Simulation summary

Q: What does r2SCAN+SOC give for Ag6In (C2/m)?
A: The enthalpy of formation is -0.03 eV atom⁻¹.

Task: estimate the CHGNet 0.3.0 (machine-learned potential) result for W2AuPd3 (Pmm2).
Answer: lowest zone-center optical phonon frequency (negative if imaginary) 36.32 cm-1

Task: estimate the r²SCAN result for Fe2Pt3 (I4/mmm).
Answer: N(E) within ~0.2 eV of E_F 0.612 states/eV per atom, spin polarization P close to the Fermi level -49.31 % and largest single-site spin moment (m_max) 3.322 Bohr magnetons

Q: What does SevenNet-l3i5 (machine-learned potential) give for Co3Si (Pm-3m) (-0.75% biaxial strain in the (111) plane)?
A: The lowest zone-center optical phonon frequency (negative if imaginary) is 166.2 cm-1.

Q: What does HSE give for Hf2AlSi2 (Immm) (-1.6% biaxial strain in the (010) plane)?
A: The computed bandgap energy is 0.00 eV.

Q: What does GGA-PBEsol give for BaSnF6 (R-3m) (+2% uniaxial strain along [11-20], other dimensions held) (remark: without LO-TO splitting)?
A: The highest Γ-point phonon frequency is 558 cm-1.

Q: What does revPBE0 give for Rb2NaKH4 (Cmmm)?
A: The computed bandgap energy is 4.46 eV.

Q: What does GGA-PBEsol give for BaCaN4 (C2) (remark: without LO-TO splitting)?
A: The highest Γ-point phonon frequency is 1600 cm-1.

Q: What does HSE06+D3(BJ) give for CdPbSeTe (P3m1) (at 1.5 GPa)?
A: The computed bandgap energy is 0.28 eV.

Q: What does vdW-DF3-opt1 give for Mo4Ni3 (P6/mmm)?
A: The mean atomic volume is 13.2 Å³ per atom.

Q: What does SOGGA give for TaMoGe2Si2 (C2/m)?
A: The mean atomic volume is 14.5 Å³ per atom.

Q: What does HSE give for Mg2ZnCu2O5 (Imm2) (on the lattice of Mg2ZnCd2O5)?
A: The net magnetic moment μ is 0.20 μB per atom.

Task: estimate the MN15-L result for Sr2OBrI (C2/m).
Answer: computed minimum direct band gap 3.552 eV

Q: What does AM05 give for NiPt (C2/m)?
A: The N(E) within ~0.4 eV of E_F is 1.475 states/eV per atom, the spin polarization P close to the Fermi level is -54.01 % and the largest single-site spin moment (m_max) is 0.795 Bohr magnetons.
Measurements on Ni0.5Pt0.5 (alloy, Fm-3m) find an ordered moment of 0.28 μB (for Ni, magnetic diffuse neutron scattering).

Task: estimate the r²SCAN result for Y2Zr2Ag (I4/mmm).
Answer: enthalpy of formation -0.06 eV atom⁻¹

Task: estimate the r²SCAN result for YSeO3F (P2_1/m).
Answer: lowest zone-center optical phonon frequency (negative if imaginary) 49.28 cm-1

Q: What does HSE give for AsSAt (P2_1/m)?
A: The mean atomic volume is 33.6 Å³ per atom.

Q: What does r²SCAN give for V2TiSiC4 (P3m1) (+2.25% uniaxial strain along [0001])?
A: The a is 3.159 Å, the unit-cell parameter c is 10.77 Å, the density ρ is 4.032 g cm⁻³, the mean nearest-neighbour (NN) spacing is 1.920 Å, the minimum distance from V to its nearest neighbors is 1.868 Å and the longest V–X distance (X = first-shell neighbor) is 2.063 Å.

Q: What does r²SCAN give for GaTaO4 (Cmmm) (+2% uniaxial strain along [100])?
A: The a is 6.615 Å, the cell length b is 6.669 Å, the unit-cell parameter c is 3.022 Å, the density ρ is 7.840 g cm⁻³, the mean nearest-neighbour (NN) spacing is 1.994 Å and the minimum distance from Ta to its nearest neighbors is 1.990 Å.

Task: estimate the r²SCAN result for Sr4Zn (Pm-3m).
Answer: density ρ 2.754 g cm⁻³, mean nearest-neighbour (NN) spacing 3.414 Å, a 6.306 Å and mean bond length between the Zn site and its 6 nearest neighbours 3.153 Å

Task: estimate the AM05 result for Sc2RuNi (P4/mmm) (at 20 GPa) (remark: doubtful).
Answer: N(E) within ~0.2 eV of E_F 0.395 states/eV per atom and ⟨v_F⟩ 4.036 10⁵ m/s

Task: estimate the r²SCAN result for LaAu2Cd (Fm-3m).
Answer: N(E) within ~0.2 eV of E_F 0.770 states/eV per atom and ⟨v_F⟩ 5.606 10⁵ m/s

Q: What does DD-RSH-CAM give for Fr2Cs6Te3Se (Fmm2)?
A: The computed minimum direct band gap is 3.490 eV.

Q: What does DFT-LDA give for TiSi4C5 (Imm2)?
A: The mean atomic volume is 10.7 Å³ per atom.